Simulation summary

formula	symmetry	case	functional	result	experiment
ScPt2Zn3	P6/mmm	+0.5% (0001) biaxial strain	HISS	density of states within about 0.2 eV of the Fermi level 0.483 states/eV per atom; energy relative to the unstrained cell 0.452 meV/atom; mean in-plane stress, positive in tension 1.025 GPa	-
MoCr8	I4/mmm	-	WC	density of states within about 0.2 eV of the Fermi level 0.697 states/eV per atom	-
Hg2Al	P21/m	on the lattice of Ag2Al	N12	density of states within about 0.2 eV of the Fermi level 0.329 states/eV per atom	-
Ta2Ru	P4/mmm	-	AM05	density of states within about 0.2 eV of the Fermi level 0.820 states/eV per atom	-
Mn5Fe	P-62m	-	LAK	density of states within about 0.2 eV of the Fermi level 1.178 states/eV per atom	-
Ta5W	P4/mmm	-	HISS	density of states within about 0.2 eV of the Fermi level 0.825 states/eV per atom	-
silver metavanadate	R-3c	-	DFT-PBEsol	density of states within about 0.2 eV of the Fermi level 0.455 states/eV per atom	-
TiCuAl2	R3m	-	revTPSS	density of states within about 0.2 eV of the Fermi level 0.404 states/eV per atom	-
A15 Mo3Sn	Pm-3n	-	LAK	density of states within about 0.2 eV of the Fermi level 0.595 states/eV per atom	-
B19 TiAu	-	-2% (100) biaxial strain	TPSS	density of states within about 0.2 eV of the Fermi level 0.863 states/eV per atom; mean Fermi velocity 3.169 10⁵ m/s; spin polarisation near the Fermi level 18.97 %; largest spin moment on one atom 0.726 μB	TiAu (Pmma): ordered moment 0.15 μB (for Ti, at 2 K, by neutron diffraction, on a polycrystal)
Hf2CSb	R-3m	-	DFT-r2SCAN	density of states within about 0.2 eV of the Fermi level 0.463 states/eV per atom; mean Fermi velocity 5.591 10⁵ m/s; Drude plasma energy (mean over directions) 5.060 eV; Drude plasma energy (in the basal plane) 5.843 eV; Drude plasma energy (along c) 2.923 eV; resistivity times mean free path, ρλ (mean over directions) 12.32 10⁻¹⁶ Ω m²	-
HfZr2VN4	Pmmm	lattice parameters set to HfZr2TiN4 values	BEEF-vdW	density of states within about 0.2 eV of the Fermi level 0.514 states/eV per atom; largest spin moment on one atom 0.000 μB	-
SrCu3	R-3m	-	DFT-HSE06	density of states within about 0.2 eV of the Fermi level 0.312 states/eV per atom; mean Fermi velocity 8.435 10⁵ m/s	-
CdPdAu6	I4/mmm	-	WC	density of states within about 0.2 eV of the Fermi level 0.340 states/eV per atom	-
LaZnSi	Imma	-	HISS	density of states within about 0.2 eV of the Fermi level 0.375 states/eV per atom	-
HfPtSi	Imm2	-	DFT (LDA)	density of states within about 0.2 eV of the Fermi level 0.498 states/eV per atom; energy relative to the Pnma structure 66.80 meV/atom	-